With r2SCAN, we obtain for NbWMoSi$_{6}$ (Fmm2, no. 42) a near-Fermi-level density of states (DOS, window half-width ≈ 0.2 eV) of 0.267 states/eV per atom.
With SevenNet-l3i5 (machine-learned potential), we obtain for the (11-20) surface of InAlO3 (R3c) (5.1 Å film) an E$_{surf}$ of 1.09 J/m^2.
Calculations on AgP$_{2}$ (P2$_{1}$/c, no. 14) with PBEsol yield a shortest interatomic distance of 2.195 Å.
With PBE, we obtain for MgSiO$_{3}$ (C2/m, no. 12) an incompressibility of 160 GPa. Experimentally, MgSiO3 (ilmenite) has a bulk modulus of 212 GPa (isothermal).
Calculations on C incorporated on the N sublattice (site 5 of 6) in Ga$_{2}$AlN$_{3}$ (P3m1, no. 156) (5.56% C substitution) with PBE (remark: doubtful) yield a total spin moment m$_{s}$ of the cell of 0.000 μB and a maximum local spin moment of 0.000 μB.
With PBEsol, we obtain for a (11$\bar{2}$0) slab of MgCu$_{3}$ (R$\bar{3}$m, no. 166) (8.1 Å thick layer) a WF of 3.74 eV.
With PET-OMAD-S (machine-learned potential), we obtain for a (1 0 0) slab of ordered Sn$_{0.5}$Si$_{0.5}$ (Pmma, no. 51) (4.3 Å slab, dangling bonds saturated with H) a γ (relative to bulk and molecular H$_{2}$) of 0.285 J/m^2.
With MACE-MPA-0+D3(BJ) (machine-learned potential), we obtain for AlIn$_{3}$Ga$_{2}$N$_{6}$ (P1, no. 1) an average volume per atom of 13.2 Å3/atom.
With PET-OMat-S (machine-learned potential), we obtain for ordered In$_{0.8}$Al$_{0.2}$N (C2/m, no. 12) an average volume per atom of 12.2 Å3/atom.
With PBE+D3(BJ), we obtain for a nanosheet of ordered Sn$_{0.5}$Si$_{0.5}$SSe (Pm, no. 6) (2 layers thick) (remark: doubtful) an ionization potential of 5.45 eV.
Calculations on a (1 1 0) slab of TiTaNb$_{2}$C$_{4}$ (P4mm, no. 99) (11.1 Å thick layer) with PBEsol yield a WF of 3.75 eV.
Calculations on a (10$\bar{1}$0) slab of wurtzite SiC (21.4 Å slab, dangling bonds saturated with H) with HSE06@PBE yield an ionization potential of 5.50 eV.
With PBE, we obtain for a (0001) slab of dhcp Pd (P6$_{3}$/mmc, no. 194) (4.5 Å thick layer) a near-Fermi-level density of states (DOS, window half-width ≈ 0.2 eV) of 2.424 states/eV per atom.
Calculations on the (110) surface of CoCuAl (F-43m) (3.9 Å film) with optB86b-vdW (remark: doubtful: it includes the strain energy of another functional's geometry) yield an E$_{surf}$ of 1.45 J/m^2.
Calculations on a nanosheet of ZnCl$_{2}$ (P4$_{2}$/nmc, no. 137) (3 layers thick) with PBE+D3 yield an ionization potential of 7.68 eV.
Calculations on a (1 1 0) slab of CsRbGeF$_{6}$ (F$\bar{4}$3m, no. 216) (6.4 Å thick layer) with LDA yield an electron affinity of 2.42 eV.
Calculations on Hf2Sn2S5O3 (Cm) with TPSS (remark: doubtful: it includes the strain energy of another functional's geometry) yield a formation enthalpy of -1.42 eV/atom.
Calculations on a neutral O vacancy defect (next to 1 Ti) in ordered Hf$_{0.5}$Zr$_{0.25}$Ti$_{0.25}$O$_{2}$ (Pm, no. 6) (supercell of 24 atoms) with HSE06 yield a calculated widest band gap in the vicinity of the Fermi level of 3.092 eV and a calculated energy gap between occupied and unoccupied states of 1.502 eV.
With optB88-vdW, we obtain for a neutral Se-on-W antisite in NbW$_{2}$MoSe$_{8}$ (P$\bar{6}$m2, no. 187) (36 atoms per supercell, pure elements as reference) (remark: doubtful: it includes the strain energy of another functional's geometry) a formation energy of 4.44 eV.
Calculations on a (1 0 0) slab of AuCuAl$_{2}$ (P2$_{1}$/m, no. 11) (18.6 Å thick layer) with LDA (remark: doubtful: it includes the strain energy of another functional's geometry) yield an E$_{surf}$ of 1.42 J/m^2.
Calculations on a sheet of Bi2Sb2SeSTe4 (Cm) (1 layer) with optB88-vdW yield a conduction-band effective mass of 0.11 m_0.
Calculations on GdCl3 (P63/m) with PBE yield an average volume per atom of 25.1 Å3/atom. When it is measured, the volume is 24.09 Å³/atom (diffraction).
With PBE+D3(BJ), we obtain for a neutral Mg vacancy defect in niningerite (MgS) (54-atom supercell, Mg-rich conditions) (remark: doubtful: it includes the strain energy of another functional's geometry) a formation energy of 5.65 eV.
Calculations on a (11$\bar{2}$0) slab of YLuAsBi (R3m, no. 160) (8.4 Å thick layer) with PBEsol (remark: doubtful: it includes the strain energy of another functional's geometry) yield an E$_{surf}$ of 1.17 J/m^2.
Calculations on ordered Sn$_{0.75}$Ge$_{0.25}$S$_{2}$ (I$\bar{4}$2m, no. 121) with PBE+D3(BJ) yield a formation enthalpy of -0.42 eV/atom.
Calculations on a (0 0 1) slab of cubic TaC (13.3 Å thick layer) with PBEsol yield a near-Fermi-level density of states (DOS, window half-width ≈ 0.2 eV) of 0.278 states/eV per atom.
Calculations on a (110) film of RuFe (about 8 Å thick) with PBE+rVV10L yield a total magnetic moment per atom of 1.47 μB/atom.
With LDA, we obtain for a (1 1 0) slab of L10 NiPt (P4/mmm, no. 123) (7.7 Å thick layer) a near-Fermi-level density of states (DOS, window half-width ≈ 0.2 eV) of 1.734 states/eV per atom, an electron spin polarization in an energy window around E$_{F}$ of -50.65 % and a maximum local spin moment of 0.753 μB.
Calculations on a (1 0 0) slab of ZrAgZnC$_{2}$ (I$\bar{4}$m2, no. 119) (8.1 Å thick layer) with PBE yield an average distance from each atom to its closest neighbor of 2.099 Å, a film thickness (nucleus to nucleus) of 6.098 Å and a shortest interatomic distance of 2.036 Å.
With PBE0@PBE, we obtain for a (1 0 0) slab of ordered Hf$_{0.5}$Zr$_{0.5}$O$_{2}$ (Pmmn, no. 59) (3.6 Å thick layer) a calculated E$_{g}$ (direct) of 6.306 eV.
With LDA, we obtain for Sn3SeTe2 (C2/m) an average volume per atom of 28.8 Å3/atom.
With r²SCAN+D3(BJ)-ATM, we obtain for Zr incorporated on the Hf sublattice in HfO$_{2}$ (Pbca, no. 61) (6.25% Zr substitution) a calculated widest band gap in the vicinity of the Fermi level of 4.506 eV and a calculated energy gap between occupied and unoccupied states of 4.506 eV. In the lab, undoped HfO2 (monoclinic, P21/c) shows a band gap of 5.8 eV.